{"formula": "Pd3Al7", "sg": "Im-3m", "xc": "PBEsol", "remark": "doubtful", "density of states within about 0.4 eV of the Fermi level [states/eV per atom]": 0.258}
{"formula": "ordered Ta1.5Nb0.5Mo", "sg": "I4/mmm", "xc": "MS2", "density of states within about 0.4 eV of the Fermi level [states/eV per atom]": 1.010}
{"formula": "LaYMnRh2", "sg": "Pmmm", "xc": "PBEsol", "density of states within about 0.4 eV of the Fermi level [states/eV per atom]": 0.850, "spin polarisation near the Fermi level [%]": -25.67, "largest spin moment on one atom [μB]": 3.430}
{"formula": "Zr2Ti2W3N7", "sg": "R3m", "xc": "HSE06", "density of states within about 0.4 eV of the Fermi level [states/eV per atom]": 0.377}
{"formula": "MnPtCu2", "sg": "I4/mmm", "case": "120° spiral spin structure", "xc": "AM05", "density of states within about 0.4 eV of the Fermi level [states/eV per atom]": 0.491, "largest spin moment on one atom [μB]": 3.561, "energy relative to the parallel start [meV per Mn atom]": 94.79}
{"formula": "Sc3Hf2TaIr6", "sg": "Cmmm", "xc": "BEEF-vdW", "density of states within about 0.4 eV of the Fermi level [states/eV per atom]": 0.697}
{"formula": "NbCu3Al2", "sg": "P6_3/mmc", "xc": "HSE12+SOC", "density of states within about 0.4 eV of the Fermi level [states/eV per atom]": 0.243}
{"formula": "Hf4MoSi3", "sg": "I4/mcm", "xc": "r²SCAN", "density of states within about 0.4 eV of the Fermi level [states/eV per atom]": 0.486}
{"formula": "BaSb5O8", "sg": "P4/m", "xc": "r²SCAN", "density of states within about 0.4 eV of the Fermi level [states/eV per atom]": 0.167}
{"formula": "Mn2Ga5", "sg": "P4/mbm", "case": "under biaxial strain of -1.5% in the (001) plane", "xc": "r²SCAN", "density of states within about 0.4 eV of the Fermi level [states/eV per atom]": 0.345, "spin polarisation near the Fermi level [%]": 10.89, "largest spin moment on one atom [μB]": 2.857, "mean in-plane stress, positive in tension [GPa]": -3.721, "experiment": "unstrained Mn2Ga5 (P4/mbm): ordered moment = 1.777 μB (for Mn, neutron diffraction)"}
{"formula": "MoAl5", "sg": "P321", "xc": "PBEsol", "density of states within about 0.4 eV of the Fermi level [states/eV per atom]": 0.231}
{"formula": "Cu2GeS3", "sg": "Cm", "case": "Cm ordering", "xc": "vdW-DF-C09", "density of states within about 0.4 eV of the Fermi level [states/eV per atom]": 0.352}
{"formula": "Ta3ReS8", "sg": "P-6m2", "case": "under biaxial strain of +1.5% in the (0001) plane", "xc": "r2SCAN+D3(BJ)", "density of states within about 0.4 eV of the Fermi level [states/eV per atom]": 0.579, "energy relative to the unstrained cell [meV/atom]": 7.132, "mean in-plane stress, positive in tension [GPa]": 4.045}
{"formula": "Mn2Au10AlIn", "sg": "I4/mmm", "case": "ferromagnetic configuration", "xc": "BEEF-vdW", "remark": "doubtful: it relaxed to a cell whose proportions differ from the given one's by over 8%", "density of states within about 0.4 eV of the Fermi level [states/eV per atom]": 0.426, "spin polarisation near the Fermi level [%]": -25.15, "largest spin moment on one atom [μB]": 4.235}
{"formula": "Ti2TaMoC3", "sg": "P-1", "case": "under biaxial strain of -0.5% in the (010) plane", "xc": "HSE06", "density of states within about 0.4 eV of the Fermi level [states/eV per atom]": 0.322, "energy relative to the unstrained cell [meV/atom]": 0.932, "mean in-plane stress, positive in tension [GPa]": -2.518}
{"formula": "NbW3SSe7", "sg": "P3m1", "case": "at a pressure of 1.5 GPa", "xc": "rev-vdW-DF2", "density of states within about 0.4 eV of the Fermi level [states/eV per atom]": 0.244}
{"formula": "MnTiVSe4", "sg": "Cm", "case": "parallel (FM) spin order", "xc": "r²SCAN", "remark": "doubtful: the run may have ended in a false, metastable or unconverged electronic or spin state", "density of states within about 0.4 eV of the Fermi level [states/eV per atom]": 0.615, "spin polarisation near the Fermi level [%]": 12.24}
{"formula": "Y2Cu2O5", "sg": "P4_2/m", "xc": "r²SCAN", "density of states within about 0.4 eV of the Fermi level [states/eV per atom]": 0.336, "shear modulus (Hill average) [GPa]": 52.98, "Young's modulus (Hill average) [GPa]": 143.2, "elastic constant C11 [GPa]": 248.4, "elastic constant C12 [GPa]": 112.7, "elastic constant C13 [GPa]": 89.38}
{"formula": "FeAl5Cd", "sg": "Ama2", "xc": "PBEsol", "density of states within about 0.4 eV of the Fermi level [states/eV per atom]": 0.339}
{"formula": "Ti3AlC2 MAX phase", "case": "under biaxial strain of -2% in the (11-20) plane", "xc": "r²SCAN", "density of states within about 0.4 eV of the Fermi level [states/eV per atom]": 0.288, "energy relative to the unstrained cell [meV/atom]": 12.78, "mean in-plane stress, positive in tension [GPa]": -8.340}
{"formula": "CoNi5Te8", "sg": "F-43m", "xc": "HSE06", "density of states within about 0.4 eV of the Fermi level [states/eV per atom]": 0.427}
{"formula": "CoIn2", "sg": "Fddd", "case": "at a pressure of 7.5 GPa", "xc": "r2SCAN+SOC", "density of states within about 0.4 eV of the Fermi level [states/eV per atom]": 0.818}
{"formula": "ordered HfS1.5Te0.5", "sg": "C2/m", "xc": "rev-vdW-DF2", "density of states within about 0.4 eV of the Fermi level [states/eV per atom]": 0.165}
{"formula": "Fe2Sn", "sg": "P-3m1", "case": "spins ferromagnetic", "xc": "r²SCAN", "density of states within about 0.4 eV of the Fermi level [states/eV per atom]": 0.711, "spin polarisation near the Fermi level [%]": -55.10, "largest spin moment on one atom [μB]": 2.869}
{"formula": "Ta2Co3NiSi6", "sg": "R3m", "case": "at 6 GPa", "xc": "vdW-DF-C09", "density of states within about 0.4 eV of the Fermi level [states/eV per atom]": 0.346}
{"formula": "NpH3", "sg": "P-3m1", "case": "under biaxial strain of +3.6% in the (0001) plane", "xc": "r²SCAN", "density of states within about 0.4 eV of the Fermi level [states/eV per atom]": 0.545, "energy relative to the unstrained cell [meV/atom]": 17.13, "mean in-plane stress, positive in tension [GPa]": 6.588}
{"formula": "Sr2LaMn2O7", "sg": "I4mm", "case": "spins alternating (100) planes", "xc": "SOGGA11", "density of states within about 0.4 eV of the Fermi level [states/eV per atom]": 0.168, "largest spin moment on one atom [μB]": 3.100, "experiment": "Sr2LaMn2O7 (bilayer Ruddlesden-Popper, tetragonal, type-A AFM, I4/mmm): ordered moment = 2.63 μB (for Mn, 20 K, single crystal neutron diffraction)"}
{"formula": "IrAlO4", "sg": "I4_1md", "case": "under uniaxial strain of +2% in the [110] direction", "xc": "LDA", "density of states within about 0.4 eV of the Fermi level [states/eV per atom]": 0.343}
{"formula": "Y4Hf2As5P", "sg": "Cm", "case": "-2.4% uniaxial strain along [010]", "xc": "r²SCAN", "density of states within about 0.4 eV of the Fermi level [states/eV per atom]": 0.263, "energy relative to the unstrained cell [meV/atom]": 6.133, "uniaxial stress, positive in tension [GPa]": -3.638}
{"formula": "Sc8Ru6CoRh", "sg": "Cmmm", "case": "under uniaxial strain of +3% in the [010] direction", "xc": "PBEsol", "density of states within about 0.4 eV of the Fermi level [states/eV per atom]": 0.795, "energy relative to the unstrained cell [meV/atom]": 9.108, "uniaxial stress, positive in tension [GPa]": 5.818}
{"formula": "HfZr2Ni4Ge4", "sg": "Immm", "xc": "r²SCAN", "density of states within about 0.4 eV of the Fermi level [states/eV per atom]": 0.404, "shear modulus (Hill average) [GPa]": 94.43, "Young's modulus (Hill average) [GPa]": 238.5, "Poisson's ratio (Hill average)": 0.263, "longitudinal speed of sound in a polycrystal [km/s]": 5.716, "transverse speed of sound in a polycrystal [km/s]": 3.241}
{"formula": "Sc6Ru4CuAu", "sg": "I4/mmm", "case": "shear strain of +1.5% between the [100] and [001] directions", "xc": "r²SCAN", "density of states within about 0.4 eV of the Fermi level [states/eV per atom]": 0.463, "energy relative to the unstrained cell [meV/atom]": 0.665, "shear stress [GPa]": 0.816}